Simulation summary

Ba2IrO4 (I4/mmm) by DFT (r2SCAN) -> volume 15 Å³ per atom
MnAl2Si (P6_3/mmc, hexagonal) by DFT (r2SCAN) -> volume 14 Å³ per atom
ScSbTe3 (Pnma, orthorhombic) by r²SCAN+rVV10 -> volume 32 Å³ per atom
Fe53Bi (R32) by DFT (r2SCAN) -> volume 12 Å³ per atom
CrGeO4 (I4_1md, tetragonal) by r²SCAN+U -> volume 9 Å³ per atom
La15Cu16SnO48 (P1, triclinic) by r²SCAN+U -> volume 12 Å³ per atom
OF2 (Pnma, orthorhombic) by HSE06+D3 -> volume 17 Å³ per atom
Ba3MoO6 (P21/c) by DFT (r2SCAN) -> volume 17 Å³ per atom
PrLuSe3 (Pnma) by r²SCAN+rVV10 -> volume 27 Å³ per atom [experiment: PrLuSe3 (Cmcm): volume 25.67 Å³/atom (193 K, diffraction)]
PbMgCdO4 (P4_122, tetragonal) by r²SCAN+rVV10 -> volume 13 Å³ per atom
Ag8Cd15PdAl8O32 (I-4), no spin by DFT (r2SCAN) -> volume 14 Å³ per atom
Ba2AgScO4 (P4/mmm, tetragonal) by DFT (r2SCAN) -> volume 18 Å³ per atom
α-PbO (P4/nmm) by vdW-DF-cx -> volume 20 Å³ per atom [experiment: volume 19.83 Å³/atom (295 K, diffraction)]
Ag7Cd4CrSi4S16 (P1) by r²SCANh -> volume 22 Å³ per atom
KHoTe4 (P4/nbm, tetragonal) by r²SCAN+rVV10 -> volume 33 Å³ per atom
ZnNi7Ge12O32 (Cm) by r²SCAN+U -> volume 10 Å³ per atom
Ti3Al (P6_3/mmc, hexagonal) by r²SCAN+rVV10 -> volume 16 Å³ per atom [experiment: volume 16.72 Å³/atom (300 K, diffraction)]
Pt3Ga (P4/mbm, tetragonal) by DFT (r2SCAN) -> volume 15 Å³ per atom [experiment: volume 14.76 Å³/atom (diffraction)]
BaSr5O6 (C2/m) by DFT (r2SCAN) -> volume 18 Å³ per atom
CdSnAsP (Cc, monoclinic) by r²SCAN+rVV10 -> volume 27 Å³ per atom
CaTm2Se4 (Pnma, orthorhombic) by hybrid DFT (HSE06) -> volume 26 Å³ per atom
Mg23Zn8ReTe32 (P-42m, tetragonal) by r²SCAN+rVV10 -> volume 32 Å³ per atom
Ta2Mo2C3 (C2/m) by DFT (r2SCAN) -> volume 12 Å³ per atom
Zr3NiO (Cmcm, orthorhombic) by DFT (r2SCAN) -> volume 16 Å³ per atom